DFT (PBEsol) predicts that Sn incorporated on the Sb sublattice (SnSb) in SrBa2Sb2 (space group P-3m1) (1 in every 12 substituted) has a substitutional energy of 1.44 eV.
r2SCAN meta-GGA gives a (110)-oriented GeTe2 surface (space group I-42d) (t_film = 8.2 Å) a VBM depth below vacuum of 4.42 eV.
DFT-LDA gives Cr9Li2Si16 (space group C2) (middle pair) (remark: doubtful: the moment doesn't fit the electron count, so bands are partly filled on this k-mesh) a calculated HOMO-LUMO energy gap ΔE_HL of 0.000 eV.
HISS gives a thin film exposing the (100) face of Ga4Ti2La (film thickness ~14 Å, plane indexed on the ordered lattice, In replacing the outermost Ga atoms) a D(E) averaged from about 0.2 eV below to about 0.2 eV above E_F of 0.782 states/eV per atom.
PET-OMat-S (machine-learned potential) gives Ca2Sr2Si3GeN4 (space group Pm) a mean atomic volume of 16.7 Å^3/atom.
PBEsol+D3(BJ) predicts that Pb substituting for Cu (site 1 of 2) in Cu3AsS4 (space group I-42m) (1 in 15) (remark: doubtful: it includes the strain energy of another functional's geometry) has a substitutional energy of 1.05 eV.
r2SCAN meta-GGA predicts that a thin film exposing the (100) face of Zn2Ca2Sr (film thickness ~9 Å, plane indexed on the ordered lattice, Li replacing the outermost Ca atoms) has a D(E) averaged from about 0.2 eV below to about 0.2 eV above E_F of 0.677 states/eV per atom.
HISS gives a (111)-oriented ReRb2Br6 surface (space group Fm-3m) (t_film = 12.1 Å) (remark: not the ground state; doubtful: it includes the strain energy of another functional's geometry) an E_surf of 0.06 J/m2.
HSE06 hybrid DFT gives Co incorporated on the Cu sublattice (CoCu) in CuPt3Ca2 (space group R-3m) (1 in every 4 substituted) a D(E) averaged from about 0.4 eV below to about 0.4 eV above E_F of 0.387 states/eV per atom, a DOS spin polarization near E_F of -1.45 %, a total magnetization of the cell of 2.341 μ_B and a largest local magnetic moment (spin contribution) of 2.104 μ_B.
HSE06 hybrid DFT gives a thin film exposing the (10-10) face of Sn3NiRu2Sc3 (film thickness ~13 Å, plane indexed on the ordered lattice, Lu replacing the outermost Sc atoms) a vacuum work function of 3.73 eV.
HSE12 predicts that a (101)-oriented GaKPo2 surface (space group I4/mcm) (t_film = 8.2 Å) has an electron affinity of 3.10 eV.
DD-RSH-CAM gives Ir incorporated on the Si sublattice (IrSi) in chalcopyrite MgSiP2 (space group I-42d) (1 in every 10 substituted) (remark: doubtful: the moment doesn't fit the electron count, so bands are partly filled on this k-mesh) a calculated largest E_g near the Fermi energy of 0.790 eV, a calculated HOMO-LUMO energy gap ΔE_HL of 0.000 eV, a total magnetization of the cell of 0.500 μ_B and a largest local magnetic moment (spin contribution) of 0.204 μ_B. Experimentally, undoped MgSiP2 (chalcopyrite, I-42d) has a band gap of 2.34 eV (UV-vis-NIR transmittance).
BEEF-vdW predicts that Ga incorporated on the Zn sublattice (GaZn) in ZnCo3C (space group R-3m) (1 in every 7 substituted) (remark: doubtful: it includes the strain energy of another functional's geometry) has a substitutional energy of -0.45 eV.
DFT (PBEsol) gives a (100)-oriented Ni2TbP2 surface (space group I4/mmm) (t_film = 5.7 Å) a total magnetic moment per atom of 1.20 μB/atom.
DFT (PBEsol) gives a neutral Ge-on-Si antisite in CaAg2GeSi (space group I4mm) (25-atom cell, from the pure elements) an E_f of 0.01 eV.
WC gives BiSr4Cs2SbO10 (space group C2/m) an alloy formation enthalpy from the Immm parent compounds CsSr2BiO5 and CsSr2SbO5 of 0.294 meV atom⁻¹.
PET-MAD-S 1.6+D3(BJ) (machine-learned potential) predicts that PtHf2Se4Te2 (space group Cm) (remark: doubtful: the cell is unstable against strain in DFT) has a bulk modulus B_0 of 33 GPa.
PET-OMat-S+D3(BJ) (machine-learned potential) predicts that a freestanding sheet of Sn2SSe3 (space group Pmn21) (thickness of 2 layers) has a cleaving energy of 0.37 J/m2.
r2SCAN meta-GGA gives a (110)-oriented AgNiCo2 surface (space group P4mm) (t_film = 5.5 Å) a vacuum work function of 4.56 eV.
TM predicts that Ba incorporated on the Sr sublattice (BaSr) in infinite-layer CuSrO2 (space group P4/mmm) (1 in every 8 substituted) (remark: doubtful: it includes the strain energy of another functional's geometry) has a substitutional energy of 0.56 eV.
r2SCAN meta-GGA predicts that the (311) surface of ScRh3 (space group Pm-3m) (3.5 Å film) has a vacuum work function of 4.00 eV.
HISS gives a (010)-oriented InCsBr3 surface (space group P-1) (t_film = 7.5 Å) an electron affinity of 2.41 eV.
PBEsol+DMFT predicts that MgCr5TeSe7 (space group R3m) has a highest long-lived on-site d-electron moment in the paramagnetic (PM) phase of 4.283 μ_B and a largest instantaneous d-shell magnetic moment of 4.375 μ_B.
HSEsol gives Al6CuLa2Si4 (space group R-3m) a D(E) averaged from about 0.4 eV below to about 0.4 eV above E_F of 0.228 states/eV per atom.
HSE06 hybrid DFT gives PbO2 (space group Pnma) (remark: doubtful: the average over energy may be far from the value at the Fermi level itself, and can even change the other way) a D(E) averaged from about 0.4 eV below to about 0.4 eV above E_F of 0.145 states/eV per atom.
PET-OMAD-S (machine-learned potential) predicts that the neutral Ta vacancy (VTa) (next to 6 Mo, 2 Nb and 6 Ta) in Mo3NbTa4 (space group Pmmm) (32-atom supercell, referenced to the pure elements) has an E_f of 4.18 eV.
PET-MAD-S 1.6 (machine-learned potential) predicts that P incorporated on the S sublattice (PS) (site 1 of 4) in NbZrHf2S8 (space group P-3m1) (1 in every 24 substituted) (remark: doubtful: it includes the strain energy of another functional's geometry) has a substitutional energy of 2.71 eV.
r2SCAN meta-GGA gives La substituting for Ba (6-fold site) in Ba5Co5O14 (space group P-3m1) (1 in 5) a substitutional energy of -2.12 eV.
r2SCAN+rVV10 predicts that a (110)-oriented RuMnNbTi surface (space group P4mm) (t_film = 19.3 Å) has a vacuum work function of 4.64 eV.
WC predicts that SnCu4 (space group P4/nbm) has a calculated band-gap energy of 0.00 eV.
r2SCAN meta-GGA gives Ga2AlCu4BS8 (space group C2) a mean atomic volume of 17.3 Å^3/atom.
DFT (PBEsol) gives Y substituting for Nb in AlB2-type NbB2 (space group P6/mmm) (1 in 8) a D(E) averaged from about 0.4 eV below to about 0.4 eV above E_F of 0.312 states/eV per atom.